## Cu (space group Fm3̄m, cubic), +2% [111] uniaxial strain
PBEsol results
average volume per atom: 11.4 Å³ per atom
lab value: unstrained Cu (Fm-3m): volume = 11.81 Å³/atom (diffraction)